We ran DFT-LDA on AgInSn in Ima2 and found that its DOS within ~0.2 eV of EF is 0.417 states/eV per atom.
When hexagonal MnCuGa in P6₃/mmc is calculated with WC, the magnetic moment is 1.02 μ_B/atom.
We ran HSE06 hybrid DFT on tetragonal Sc₂RhZn in P4/mmm and found that its V/N is 17.6 Å3/atom.
When cubic Zr₆AuSn in Pm-3 is calculated with DFT (PBEsol), the lowest optical-branch frequency at the BZ center (negative for an imaginary mode) is 93.27 1/cm, the electron-phonon coupling strength λ is 0.225 and the electronic mean free path at T = 300 K is 7.400 nm.
We ran DFT (PBEsol) on fergusonite LaNbO4 in C2/c (-1.6% uniaxial strain along [001]) and found that its calculated bandgap energy is 3.58 eV. Experimentally, LaNbO4 (C2/c) has an optical gap of 4.35 eV (from a fit that allows for excitons, at an unstated temperature, by diffuse reflectance, on a powder).
When triclinic Sn₂SSe₃ in P-1 is calculated with rVV10, the V/N is 26.8 Å3/atom.
When monoclinic Pb₆S₅ in C2/m ((001) biaxial strain, ε = +2%) is calculated with PET-OMAD-S (machine-learned potential) (remark: without LO-TO splitting), the ω_max(Γ) is 220 1/cm.
We ran TM on orthorhombic Li₂MgBr₂Cl₂ in Cmmm and found that its ΔEf is -1.85 eV atom⁻¹.
When orthorhombic Al₃AsSb₂ in Imm2 (at 6 GPa) is calculated with r2SCAN meta-GGA, the lowest optical-branch frequency at the BZ center (negative for an imaginary mode) is 62.65 1/cm, the directionally averaged lattice thermal conductivity κL at 300 K is 39.36 W m-1 K-1 and the isotopically pure lattice thermal conductivity κ_pure at 300 K, averaged over x, y and z is 40.19 W m-1 K-1.
When orthorhombic Mg₃HfZr₂Ir₃Al₃ in Imm2 is calculated with r2SCAN meta-GGA (remark: doubtful), the electron effective mass m* is 1.26 mₑ.
When Er2Ni2Sn in Immm (on the lattice of Y2Ni2Sn) is calculated with HSE06 hybrid DFT, the calculated bandgap energy is 0.00 eV.
When rhombohedral Cr₃N₂ in R-3m (-2.4% uniaxial strain parallel to [1-100]) is calculated with HSE06 hybrid DFT, the V/N is 8.4 Å3/atom.
We ran PBEsol+D3(BJ)-ATM on tetragonal MgB₂GeN₄ in I-42m (at 16 GPa) (remark: without LO-TO splitting) and found that its ω_max(Γ) is 984 1/cm.
When monoclinic Au₂HgGeS₂Te₂ in C2 (keeping the Ag₂HgGeS₂Te₂ lattice) is calculated with HSE06 hybrid DFT, the calculated smallest direct gap is 1.603 eV.
When trigonal GaAl₃AsSb₃ in P3m1 (+2.4% uniaxial strain parallel to [0001]) is calculated with r2SCAN+SOC, the V/N is 28.2 Å3/atom.
We ran DFT-LDA on tetragonal NaLiIn₂O₄ in I-4 (remark: doubtful: it includes the strain energy of another functional's geometry) and found that its E_mix (ref. NaInO₂ and LiInO₂, both I-42d) is 18.73 meV/atom.
When rhombohedral CdGa₄Bi₄Se in R3m is calculated with r2SCAN meta-GGA (remark: without LO-TO splitting), the ω_max(Γ) is 223 1/cm.
We ran HSE06 hybrid DFT on MgGa2Ge in P4/mmm (remark: doubtful) and found that its average band velocity magnitude at EF is 9.134 10⁵ m/s.
When cubic Fe₇Pd in Im-3m is calculated with LAK, the magnetic moment is 2.55 μ_B/atom.
When hexagonal TiTaInC in P6₃mc is calculated with DFT (PBEsol) (remark: without LO-TO splitting), the ω_max(Γ) is 665 1/cm.
When hexagonal MgCdI₂ in P6₃/mmc is calculated with PET-OMAD-S (machine-learned potential), the ΔEf is -0.68 eV atom⁻¹.
We ran PET-MAD-S 1.6 (machine-learned potential) on tetragonal CaLaS₂ in P4/mmm and found that its shear modulus (VRH average) is 40.20 GPa, its modulus of elasticity (Hill average) is 102.4 GPa, its C11 is 126.4 GPa, its C12 is 73.05 GPa, its C13 is 30.39 GPa and its C33 is 157.0 GPa.
When hexagonal zinc telluride in P6₃mc is calculated with r2SCAN meta-GGA, the V/N is 28.6 Å3/atom. Experimentally, it has a volume of 27.59 Å³/atom (diffraction).
When orthorhombic CdZn₃Se₃Te in Pmm2 (+2.4% uniaxial strain parallel to [010]) is calculated with HSE06 hybrid DFT (remark: without LO-TO splitting), the ω_max(Γ) is 217 1/cm.